First-principles data

| Compound | Symmetry | Case | Method | Result | experiment |
|---|---|---|---|---|---|
| FeSbSe | P2₁/c, no. 14 | - | DFT-HSE06 | computed least direct gap 1.43 eV | - |
| HgBeGeSe₄ | I4̄, no. 82 | - | DFT-HSE06 | computed least direct gap 1.76 eV | - |
| CsH | Cmcm, no. 63 | - | DFT-HSE06 | computed least direct gap 3.55 eV | CsH (Fm-3m): band gap 4.4 eV (at zero pressure) |
| Li₂BiSbO₆ | R3, no. 146 | - | DFT-HSE06 | computed least direct gap 3.45 eV | - |
| rock-salt BaTe | Fm-3m | - | DFT-HSE06 | computed least direct gap 2.74 eV; density 5.03 g/cm³ | density 5.13 g/cm³ (298 K) |
| Hg₃OI | P1̄, no. 2 | - | r2SCAN+rVV10 | computed least direct gap 1.26 eV | - |
| KVTeO₆ | Pnma, no. 62 | - | DFT-HSE06 | computed least direct gap 3.64 eV; computed band gap with spin-orbit coupling 3.48 eV | - |
| K₂SeBr₆ | P4/mnc, no. 128 | - | DFT-HSE06 | computed least direct gap 2.83 eV | - |
| IrSbS | Pmn2₁, no. 31 | - | DFT-HSE06 | computed least direct gap 1.76 eV | - |
| In₂Se₃ | C2/m, no. 12 | - | DFT-HSE06 | computed least direct gap 1.48 eV | In2Se3 (phase not stated): smallest direct gap 1.42 eV (direct) |
| BiO(NO₃) | Cm, no. 8 | - | DFT-HSE06 | computed least direct gap 2.55 eV | - |
| periclase (MgO) | - | - | DFT-HSE06 | computed least direct gap 6.54 eV | band gap 7.8 eV |
| SrAg₂I₄ | I422, no. 97 | - | DFT-HSE06 | computed least direct gap 3.50 eV | - |
| Ta₂O₅ | I4/mmm, no. 139 | - | DFT-r2SCAN | computed least direct gap 2.26 eV | Ta2O5 (Amm2): band gap 4.0 eV (powder, diffuse reflectance) |
| CsKAsP2 | Fmmm | - | DFT-HSE06 | computed least direct gap 1.17 eV | - |
| HgAl₂Se₄ | Fd3̄m, no. 227 | - | DFT-HSE06 | computed least direct gap 1.42 eV; density 5.91 g/cm³; energy above competing phases 41 meV/atom | density 6.06 g/cm³ (spinel, metastable high-pressure phase, X-ray density) |
| Cs₂HfP₂ | Ibam, no. 72 | - | r2SCAN+rVV10 | computed least direct gap 1.08 eV | - |
| NaLiV2O6 | C2/c | - | DFT-HSE06 | computed least direct gap 4.79 eV | - |
| Cs2Sr2(CO3)3 | I213 | - | DFT-HSE06 | computed least direct gap 6.49 eV | - |
| InI | Pm3̄m, no. 221 | NM calculation | r2SCAN+rVV10 | computed least direct gap 1.37 eV | - |
| Tl2HgGeS4 | I-42m | - | DFT-HSE06 | computed least direct gap 1.65 eV | - |
| Na₂LiF₃ | C2/c, no. 15 | - | DFT-PBEsol | computed least direct gap 6.68 eV | - |
| NaLi5Sb2 | P-4m2 | - | DFT-HSE06 | computed least direct gap 1.41 eV | - |
| KNbOBr4 | C2 | - | r2SCAN+rVV10 | computed least direct gap 2.11 eV | - |